orthorhombic lutetium oxide (Lu2O3) (No. 63)
functional: r2SCAN
formation energy: -3.77 eV/atom
lab value: Lu2O3 (Ia-3): formation enthalpy -1878 kJ/mol (powder, 298 K, combustion calorimetry)

trigonal PdNi2 (No. 164)
functional: PBEsol
formation energy: 0.08 eV/atom

monoclinic SnMo2S8 (No. 12)
functional: rev-vdW-DF2
formation energy: -0.34 eV/atom

CrSi2 (P4/mmm)
functional: HSE06
remark: not the ground state; doubtful: it includes the strain energy of another functional's geometry
formation energy: 0.01 eV/atom
lab value: CrSi2 (P6222): formation enthalpy -80 kJ/mol (298 K)

pyrite-type SiO2 (Pa-3)
functional: HSE06
remark: doubtful: it includes the strain energy of another functional's geometry
formation energy: -2.40 eV/atom
lab value: SiO2 (phase not stated): formation enthalpy -910.7 kJ/mol (298 K)

In2Ga2N2AsSb (C2)
functional: HSE06
remark: doubtful: it includes the strain energy of another functional's geometry
formation energy: -0.06 eV/atom

tetragonal Ba5Bi2OS (No. 123)
functional: SCAN
formation energy: -1.77 eV/atom

Sr4La4Sb3As (Amm2)
functional: r2SCAN
formation energy: -1.08 eV/atom

tetragonal Nb4Fe2NiPtSn4 (No. 82)
functional: r2SCAN
formation energy: -0.29 eV/atom

rhombohedral CdZn3Se3Te (No. 160)
functional: r2SCAN
formation energy: -0.73 eV/atom

tetragonal ScAuHg (No. 123)
functional: r2SCAN
formation energy: -0.58 eV/atom

rhombohedral Pb3Cd2S5 (No. 160)
functional: r2SCAN+rVV10
formation energy: -0.71 eV/atom